Crystal; Space group; Case; Functional; Remark; Result; measured
trigonal Al3SbAs2; P3m1; -; r2SCAN meta-GGA; -; theoretical band gap 1.05 eV; -
Ni2GaAs; Pmn21; (100) surface, 6.9 Å film; PET-OMat-S (machine-learned potential); -; surface energy 1.21 J/m²; -
δ′-niobium nitride; -; (10-10) slab, d_slab = 5.2 Å; DFT (PBE); -; density of states within about 0.2 eV of the Fermi level 0.793 states/eV per atom; -
WN; P63mc; S substituting for N, 1 in 18; DFT (PBE); -; density of states within about 0.4 eV of the Fermi level 0.560 states/eV per atom; -
1T-hafnium diselenide; -; free-standing 2D crystal, 4 layers thick; HSE06 hybrid DFT; -; electron affinity 4.90 eV; -
monoclinic Na3Li2ReO6; C2; -; SevenNet-0 (machine-learned potential); -; bulk modulus 61 GPa; -
trigonal YScAlN3; P3m1; Se-for-N substitution (SeN) (next to 3 Sc and 3 Y), dopant: Se, 3.7%; DFT (PBEsol); -; "theoretical widest gap near the Fermi level 0.329 eV; theoretical gap between filled and empty levels 0.000 eV"; -
monoclinic SnPbGe2; Pm; -; DFT (PBEsol); -; volume 29.8 Å³ per atom; -
monoclinic Bi3SbSe3Te3; Cm; -; HSEsol; -; theoretical band gap 0.47 eV; -
InGa3Al2N6; R3; -; PBE0; -; "theoretical widest gap near the Fermi level 3.946 eV; theoretical gap between filled and empty levels 3.946 eV"; -
CdGePAs; R3m; (11-20) surface, 10.2 Å film; DFT (PBEsol); -; ionization potential 4.85 eV; -
LiPt2Sn; P63/mmc; -; DFT (PBE); -; density of states within about 0.2 eV of the Fermi level 0.400 states/eV per atom; -
trigonal InGa2AsSb2; P3m1; -; PBE+D3(BJ); -; density of states within about 0.4 eV of the Fermi level 0.085 states/eV per atom; -
rhombohedral ordered AlAs0.5Sb0.5; R3m; (11-20) slab, d_slab = 8.4 Å; SCAN; -; ionization potential 5.29 eV; -
ordered NbTe0.5S0.5Se; -; free-standing 2D crystal; r2SCAN meta-GGA; -; density of states within about 0.4 eV of the Fermi level 0.500 states/eV per atom; -
orthorhombic Ti2NbN3; Immm; (0 1 0) slab, d_slab = 4.3 Å; DFT (PBE); -; surface energy 1.24 J/m²; -
monoclinic InSbSe3; C2/m; -; r2SCAN+D3(BJ); -; "lattice constant a 19.18 Å; lattice constant b 3.970 Å; lattice constant c 6.906 Å; density 6.025 g/cm³; mean distance to the nearest neighbour 2.752 Å; β of the conventional cell 96.83 °"; InSbSe3 (α, orthorhombic): density 6.16 g/cm³
orthorhombic ZnAl2; Immm; -; DFT-LDA; -; density of states within about 0.4 eV of the Fermi level 0.344 states/eV per atom; -
orthorhombic Si2CGe; Pmn21; (1 0 0) slab, d_slab = 12.4 Å; r2SCAN meta-GGA; -; electron affinity 4.83 eV; -
orthorhombic ordered Sn0.5Ge0.5; Fmmm; -; optB86b-vdW; doubtful: it includes the strain energy of another functional's geometry; formation energy 0.10 eV per atom; -
PbCdSeTe; R3m; (11-20) surface, 8.5 Å film; DFT (PBEsol); -; "mean distance to the nearest neighbour 2.728 Å; distance between the film's outermost nuclei 7.418 Å; shortest distance between two atoms 2.645 Å"; -
hexagonal Zr3Ti2Si3; P63/mcm; neutral Si interstitial (Si_i), supercell size: 32 atoms, reference: pure elements; SevenNet-l3i5 (machine-learned potential); -; formation energy 0.36 eV; -
monoclinic Mg5ZnO6; C2/m; -; DFT (PBEsol); -; theoretical band gap 3.12 eV; -
cubic ZrCoBi; F-43m; (1 1 0) slab, d_slab = 6.6 Å; r2SCAN meta-GGA; -; ionization potential 4.00 eV; -
monoclinic ordered PbSe0.25S0.25Te0.5; P2/m; -; r2SCAN+rVV10; doubtful: it includes the strain energy of another functional's geometry; energy of mixing from Pb2SeTe and Pb2STe in the R-3m structure 2.597 meV/atom; -
monoclinic CrAsSe4; P2/m; free-standing 2D crystal, 2 layers thick; rev-vdW-DF2; -; work function 5.74 eV; -
monoclinic lithium niobate (LiNbO3); C2/c; -; PBE0@PBE; -; theoretical smallest direct gap 6.371 eV; LiNbO3 (R3c): smallest direct gap 4.12 eV (optical absorption)
orthorhombic TiGeSi; Fdd2; (0 1 0) slab, d_slab = 6.4 Å; DFT-LDA; -; surface energy 2.06 J/m²; -
Heusler Co2MnSi; -; -; DFT-LDA; -; "lattice constant a 5.513 Å; density 7.964 g/cm³; mean distance to the nearest neighbour 2.387 Å; shortest distance between two atoms 2.387 Å"; a = 5.67 Å (L21)
rhombohedral GaAlNP; R3m; (11-20) slab, d_slab = 7.1 Å; MACE-MPA-0 (machine-learned potential); -; surface energy 0.59 J/m²; -
trirutile-type magnesium tantalate; -; (0 0 1) slab, d_slab = 9.3 Å; HSE06@PBE; -; ionization potential 8.90 eV; -
Pd; Fm-3m; (001) surface, 17.7 Å film; DFT (PBE); -; "mean distance to the nearest neighbour 2.777 Å; distance between the film's outermost nuclei 15.70 Å; shortest distance between two atoms 2.767 Å"; -